DFT results

Ru4Co3KO12 [Im-3, #204] by r²SCAN+U -> V/N 10 Å³/atom
Mn5Er6O18 [P2_1/c, #14] by r²SCAN+U (remark: 4f moments left out; the magnetic order is undecided) -> net magnetic moment μ 0.6 μB/atom
Nb3N4 [P-31m, #162] by r2SCAN -> V/N 12 Å³/atom
IrTiO4 [P2_1/c, #14] by r2SCAN -> V/N 11 Å³/atom
CuCrO4 [C2/c] by r²SCAN+U -> V/N 12 Å³/atom
MgHfPt2Sb2 [Pmn21] by r²SCAN+rVV10 -> formation energy from the elements -0.6 eV/atom
indium monoantimonide [P-3m1, #164] by r²SCAN+rVV10 -> bulk modulus 44 GPa; vs measured: InSb (F-43m): bulk modulus 46.7 GPa
MoW2O7 [P2_1/c, #14] by r²SCAN+U+rVV10 -> ρ_calc 8.12 g cm⁻³, energy above the convex hull of competing phases 34 meV atom⁻¹, density of states at the Fermi energy 0.08 per eV per atom
cubic perovskite NbBaO3 by r2SCAN -> ρ_calc 6.70 g cm⁻³, energy above the convex hull of competing phases -21 meV atom⁻¹, cohesive energy 6.51 eV/atom
IrSe2 [Pnnm] by r²SCAN+rVV10 -> ρ_calc 10.02 g cm⁻³, cohesive energy 4.64 eV/atom, density of states at the Fermi energy 0.86 per eV per atom
Nb2AlN3 [R-3m, #166] by r2SCAN -> computed E_gap 0.0 eV
NbCu5O4 [P1, #1] by r2SCAN -> ρ_calc 6.14 g cm⁻³, energy above the convex hull of competing phases 46 meV atom⁻¹, cohesive energy 4.92 eV/atom, density of states at the Fermi energy 0.06 per eV per atom
ordered Ta0.5Nb0.5Sb [C2/m, #12] by r²SCAN+rVV10 -> ρ_calc 10.12 g cm⁻³, energy above the convex hull of competing phases 61 meV atom⁻¹, cohesive energy 5.42 eV/atom, density of states at the Fermi energy 0.39 per eV per atom
Ru2O5 [Pnma] by r2SCAN -> shear modulus μ 101 GPa, E 255 GPa
YCa2P [P4/nmm, #129] by r2SCAN -> ρ_calc 2.50 g cm⁻³, energy above the convex hull of competing phases 4 meV atom⁻¹, cohesive energy 3.85 eV/atom, density of states at the Fermi energy 0.63 per eV per atom
In2PtTe5 [R-3m, #166] by r²SCAN+rVV10 -> V/N 28 Å³/atom
Sc3Ge2 [Cmme, #67] by r2SCAN -> V/N 20 Å³/atom
bismuth manganese trioxide [Cc, #9] by HSE06+D3 -> computed E_gap 1.9 eV; vs measured: BiMnO3 (monoclinic distorted perovskite, C2/c): band gap 0.9 eV (powder, soft X-ray emission and absorption)
IrGdO3 [Cmcm, #63] by PET-OMat, harmonic, on a structure that the potential relaxed and DFT didn't -> minimum optical mode frequency at Γ from a machine-learning force field (MLFF, imaginary modes negative) 79 cm^-1, MLIP highest zone-center phonon frequency without the non-analytical correction 618 cm^-1, lowest vibrational wavenumber among modes that double the unit cell (machine-learned force field, negative when imaginary) 45 cm^-1, imaginary soft-mode frequency from an ML potential (most negative value, 0 if none) 0 cm^-1, phonon ω_max (MLIP) 625 cm^-1, average phonon frequency from a machine-learning interatomic potential 327 cm^-1
Tc4As3 [Pnma, #62] by r2SCAN -> bulk modulus 193 GPa
AlIn2ScFe2CoO10 [R3m, #160] by r²SCAN+U -> V/N 11 Å³/atom
Nb2HgO6 [Pbcn, #60] by r²SCAN+rVV10 -> net magnetic moment μ 0.0 μB/atom
yttrium orthoniobate [P2/c, #13], element: Li by the filling of voids (a learned potential's choice of filling) -> lithium uptake in atoms per formula unit 1
calcium magnesium dioxide [P2/m, #10] by r2SCAN -> ρ_calc 3.17 g cm⁻³, energy above the convex hull of competing phases 92 meV atom⁻¹, cohesive energy 5.37 eV/atom